r2SCAN gives Sn2SeS (P4/mmm) a computed E_g of 0.0 eV.

HSE06@PBE gives the (010) face of Li2GaAlO4 (C2/m) (5.7 Å thick layer) a computed E_g of 4.7 eV.

r2SCAN gives GeTiO4 (P312) a computed E_g of 4.5 eV.

HSE06 gives the (110) face of zinc-blende indium(III) arsenide (F-43m) (12.9 Å thick layer) a computed E_g of 1.2 eV. As measured, bulk InAs (zinc blende, F-43m) has a band gap of 0.42 eV.

HSE06@PBE predicts that the (100) face of GeSi3 (P2/m) (12.8 Å thick hydrogen-passivated film) has a computed E_g of 1.5 eV.

HSE06 predicts that a sheet of rucklidgeite (PbBi2Te4) (R-3m) (2 layers) has a computed E_g of 1.1 eV. As measured, PbBi2Te4 (R-3m) has a band gap of 0.23 eV (an indirect gap, at 17 K, by angle-resolved photoemission, on a single crystal).

AM05 gives SrCaGe (Pnma) a computed E_g of 0.4 eV.

HSE06@PBE gives a (10-10)-cut slab of zinc telluride (thickness: approx. 7 Å) a computed E_g of 2.6 eV.

HSE06@PBE gives beta-H2CdO2 a computed E_g of 3.3 eV. In experiments on H2CdO2 (P-3m1), the band gap is 4.45 eV (nanostructure, 40 nm, optical absorption).

PBE predicts that Ba2ZnSb2 (Ibam) has a computed E_g of 0.3 eV.

WC predicts that monoclinic AlGaO3 has a computed E_g of 3.1 eV. In experiments on AlGaO3 (alloy, R-3c), the band gap is 6.45 eV (film, XPS energy-loss onset).

AM05+U gives SrCaTi2O6 (Fm-3m) a computed E_g of 2.2 eV.

r²SCAN+rVV10 predicts that a sheet of As2Se3 (R-3m) (2 layers) has a computed E_g of 0.7 eV. Measurements on bulk As2Se3 (amorphous) find an optical gap of 1.75 eV (approximate).

PBEsol gives In3GaPSb3 (Amm2) a computed E_g of 0.0 eV.

r²SCAN0 gives SiGeCOS (Cc) a computed E_g of 4.3 eV.

HSE06+D3(BJ) predicts that a (110)-cut slab of zinc(II) sulfide (~10 Å thick, outermost S replaced by Se) has a computed E_g of 3.3 eV.

HSE06@PBE predicts that a two-dimensional (2D) nanosheet of antimony(III) sulfide (P-3m1) (1L) has a computed E_g of 1.2 eV. When bulk Sb2S3 (orthorhombic) is measured, the band gap is 1.7 eV (0 K, approximate).

HSE06@PBE gives 3C-SiC (F-43m) a computed E_g of 2.3 eV. As measured, it has a band gap of 2.2 eV (3C, bulk).

RPBE+U predicts that the (001) surface of Sr2CuO3 (Immm) (19.0 Å film) has a computed E_g of 0.0 eV. Measurements on bulk Sr2CuO3 (single-chain cuprate, Immm) find a band gap of 1.5 eV.

PBE predicts that a (010)-cut slab of PtZnGa8 (thickness: approx. 12 Å, indexing: ordered cell, substitution: Si for outermost Ga) has a computed E_g of 0.0 eV.

revPBE gives the (001) face of cubic tin monotelluride (15.7 Å thick layer) (remark: doubtful: the k-points may have missed a band edge, or a crossing of bands) a computed E_g of 0.3 eV. In the lab, bulk SnTe (Fm-3m) shows a band gap of 0.18 eV.

PBE+D3 predicts that KNa3Se2 (C2/m) has a computed E_g of 1.5 eV.

BLYP gives L12 ZrIr3 (Pm-3m) a computed E_g of 0.0 eV.

vdW-DF-cx gives a two-dimensional (2D) nanosheet of MoSTe (P-3m1) (2L) a computed E_g of 0.8 eV.